Computed values

Task: estimate the PBEsol result for CrCu2ZnN [P4/mmm] (-4.5% biaxial strain in the (001) plane).
Answer: lattice constant a 3.703 Å, cell parameter along the c axis 3.850 Å, calculated density 8.130 g/cm³, mean distance to the closest neighbouring atom 2.020 Å, distance from chromium to the closest atom in its first coordination shell 1.925 Å and longest Cr–neighbour distance in the first coordination sphere 1.925 Å

Q: What does PBEsol+SOC give for Zn3MnO4 [Pmmm, orthorhombic]?
A: The largest single-site spin moment (m_max) is 4.316 μB and the maximum absolute local orbital moment is 0.002 μB.

Q: What does HSE06 give for NiAs-type TiSb [P63/mmc] (remark: without LO-TO splitting)?
A: The highest phonon wavenumber at q = 0 (without LO–TO splitting) is 249 cm-1.

Task: estimate the PBEsol result for Nb4Al [Fmmm, orthorhombic].
Answer: average volume per atom 17.1 Å³ per atom

Task: estimate the r2SCAN+D3(BJ)-ATM result for Ag7Cu3 [C2/m, monoclinic].
Answer: electronic DOS in a window of about ±0.2 eV centered on the Fermi energy 0.259 states/eV per atom

Task: estimate the r2SCAN result for NiRu3Co2 [Amm2, orthorhombic] ((100)-plane biaxial strain: +4.5%).
Answer: average volume per atom 13.0 Å³ per atom

Q: What does PBEsol+DMFT give for H4MnSb3NS6 [R3, rhombohedral]?
A: The largest persistent d-electron local moment in the paramagnet is 4.822 μB and the max. instantaneous d moment is 4.840 μB.

Task: estimate the CHGNet 0.3.0 (machine-learned potential) result for Sr2RuMnO6 [P4/mbm, tetragonal].
Answer: frequency of the highest optical mode at Γ in the computed cell 600.3 cm-1 and configurational energy (I4/m ordering taken as zero) -0.936 meV per atom

Task: estimate the EAM (force field) result for TaMo7 [P4/mmm].
Answer: bulk modulus K 259 GPa

Task: estimate the SevenNet-0 (machine-learned potential) result for CoCu2Al4 [R-3m, rhombohedral].
Answer: average volume per atom 13.8 Å³ per atom

Task: estimate the rVV10 result for C10H16N2Se2 [P-1, triclinic] (under 1 GPa).
Answer: average volume per atom 9.8 Å³ per atom

Task: estimate the evGW0@r2SCAN result for BiN2F5 [Immm] (-1.5% biaxial strain in the (100) plane).
Answer: calculated minimum direct energy gap 7.271 eV

Q: What does SevenNet-l3i5 (machine-learned potential) give for ordered Ga0.2In0.6Al0.2N [Imm2, orthorhombic]?
A: The Debye temperature from elastic constants is 443.0 K.

Task: estimate the B1WC result for AuCl3 [P21/c, monoclinic] (under 2 GPa).
Answer: calculated minimum direct energy gap 2.419 eV

Task: estimate the PBEsol+DMFT result for A15 Mo3Ir.
Answer: largest persistent d-electron local moment in the paramagnet 0.129 μB, max. instantaneous d moment 1.770 μB and ratio of the quasiparticle effective mass to the band mass 1.112

Q: What does optPBE-vdW give for La2In2SeS5 [Cm] (remark: doubtful: it includes the strain energy of another functional's geometry)?
A: The formation enthalpy is -1.38 eV/atom.

Task: estimate the PBEsol result for ordered MgS0.25Se0.75 [Amm2, orthorhombic].
Answer: average volume per atom 25.2 Å³ per atom

Task: estimate the PBEsol result for HfRh4Zn2Si [P4/mmm, tetragonal].
Answer: lowest optical-branch frequency at the BZ center (negative for an imaginary mode) 105.9 cm-1

Task: estimate the SevenNet-0 (machine-learned potential) result for Ga5N2P2Sb [R3m, rhombohedral].
Answer: stiffness matrix element C44 13.62 GPa, Poisson's ratio νH in the Hill approximation 0.382, longitudinal acoustic velocity (polycrystalline average) 4.058 km s⁻¹, vt (polycrystal) 1.775 km s⁻¹ and Debye temperature from elastic constants 224.1 K

Task: estimate the r2SCAN result for YMn3Ni2 [P6/mmm, hexagonal] (remark: not the ground state).
Answer: electronic DOS in a window of about ±0.2 eV centered on the Fermi energy 0.503 states/eV per atom, electron spin polarization in an energy window around EF -38.18 % and largest single-site spin moment (m_max) 3.430 μB

Q: What does SCAN give for KCrOsO6 [P312, trigonal]?
A: The net spin moment is 0.33 μ_B/atom.

Q: What does PBEsol give for RbNaCdTe2 [C2, monoclinic]?
A: The average volume per atom is 33.6 Å³ per atom.

Task: estimate the r2SCAN50 result for C18H10Cl2O2S2 [P-1, triclinic] (under 2 GPa).
Answer: calculated E_gap 4.23 eV
Measurements on C18H10Cl2O2S2 (P-1) at ambient pressure find an optical gap of 2.08 eV (295 K, optical spectroscopy).

Q: What does PET-OMAD-S (machine-learned potential) give for CaPdCuGa2 [I-4m2, tetragonal] (under 2.5 GPa)?
A: The average volume per atom is 17.3 Å³ per atom.

Q: What does Stillinger-Weber (force field) give for Zn6SSe4Te [P3m1, trigonal]?
A: The stiffness matrix element C44 is 27.87 GPa, the Poisson's ratio νH in the Hill approximation is 0.317, the longitudinal acoustic velocity (polycrystalline average) is 4.921 km s⁻¹, the vt (polycrystal) is 2.546 km s⁻¹ and the Debye temperature from elastic constants is 296.6 K.

Task: estimate the PBEsol result for ordered Ta0.5Nb0.5W3 [P4/mmm, tetragonal] ((001)-plane biaxial strain: +1%) (remark: doubtful: the k-mesh, or the interpolation on it, may be too coarse).
Answer: electronic DOS in a window of about ±0.2 eV centered on the Fermi energy 0.371 states/eV per atom

Task: estimate the HSE06 result for TiCo [Pm-3m, cubic] (uniaxial strain ∥ [111]: -2.4%).
Answer: calculated E_gap 0.00 eV
In experiments on unstrained TiCo (Pm-3m), the band gap is 0 eV (a metal, no gap).

Q: What does SevenNet-0 (machine-learned potential) give for InAlPAs [P3m1]?
A: The stiffness matrix element C44 is 24.06 GPa, the Poisson's ratio νH in the Hill approximation is 0.322, the empirically estimated Vickers hardness is 3.986 GPa, the longitudinal acoustic velocity (polycrystalline average) is 4.924 km s⁻¹, the vt (polycrystal) is 2.524 km s⁻¹ and the Debye temperature from elastic constants is 288.6 K.

Task: estimate the LDA result for C10H10Au2Cl2N2O2 [P-1, triclinic] (remark: doubtful).
Answer: harmonic average of the effective mass of holes over crystal directions 5.491 m₀

Q: What does LAK give for TiCo4Al5 [P4/mmm]?
A: The electronic DOS in a window of about ±0.2 eV centered on the Fermi energy is 0.365 states/eV per atom.

Q: What does LDA give for WMg6 [Fm-3m, cubic]?
A: The Poisson's ratio νH in the Hill approximation is 0.297, the longitudinal acoustic velocity (polycrystalline average) is 5.158 km s⁻¹, the vt (polycrystal) is 2.771 km s⁻¹ and the Debye temperature from elastic constants is 333.8 K.

Task: estimate the PBEsol+DMFT result for TiVCr2N4 [Pmm2] (at 3 GPa).
Answer: largest persistent d-electron local moment in the paramagnet 2.293 μB and max. instantaneous d moment 2.680 μB